Simulation summary

With HSE06@PBE, we obtain for GeSiO4 (P2) a calculated minimum direct band gap of 6.276 eV.

Calculations on AlAs2Ga2P (P3m1) (+1% equibiaxial strain in (0001), other strain components zero) with HSE06@PBE yield a calculated minimum direct band gap of 1.392 eV.

Calculations on Li2NbO6Ta (R-3) (uniaxial strain ∥ [1-100]: +1.5%, transverse dimensions constant) with GGA-PBE yield a calculated minimum direct band gap of 2.893 eV.

With PBE0@PBE, we obtain for Cs3LuCl3Br3 (R3m) (at 1.5 GPa) a calculated minimum direct band gap of 6.533 eV.

With DFT-LDA, we obtain for TaAgO3 (Fd-3m) (on the lattice of RuAgO3) a calculated minimum direct band gap of 0.995 eV.

With rev-vdW-DF2, we obtain for WMoSe3Te (P3m1) a calculated minimum direct band gap of 0.899 eV.

With GGA-PBE, we obtain for rhombohedral AsF6K (R-3) a calculated minimum direct band gap of 4.829 eV.

Calculations on a sheet of MoSeTe (in-plane strain: +2%, biaxial) with HSE06@PBE yield a calculated minimum direct band gap of 1.652 eV.

Calculations on ZrGeSi2O8 (P2/m) (-1% biaxial strain in the (100) plane) with PBE0@PBE yield a calculated minimum direct band gap of 4.137 eV.

With GGA-PBE, we obtain for zinc-blende GaN (F-43m) a calculated minimum direct band gap of 1.576 eV. Experiment gives it a band gap of 3.3 eV (cubic).

Calculations on 3C-CGe with PBE0@PBE yield a calculated minimum direct band gap of 5.248 eV.

Calculations on GeN2OSi (P21) ((100) biaxial strain, ε = +3%) with HSE06@PBE yield a calculated minimum direct band gap of 4.683 eV.

With HSE06@PBE, we obtain for β-cristobalite O2Si (I-42d) a calculated minimum direct band gap of 7.539 eV. When O2Si (P42/mnm) is measured, the optical gap is 8.75 eV (single crystal, 290 K, optical absorption threshold).

With GGA-PBE, we obtain for a sheet of SeTeTi (using the ZrSeTe cell parameters) (remark: doubtful: the gap is so narrow that the bands may be crossed or inverted) a calculated minimum direct band gap of 0.280 eV.

With PBE0@PBE, we obtain for Cd6Se5Te (R3) (+2% strain applied along the [0001] axis) a calculated minimum direct band gap of 2.114 eV.

Calculations on CdI2-type Br2Mg (P-3m1) ((0001) biaxial strain, ε = -0.5%) with GW (G0W0@PBE) yield a calculated minimum direct band gap of 6.470 eV. In the lab, unstrained Br2Mg (P-3m1) shows a band gap of 8.2 eV.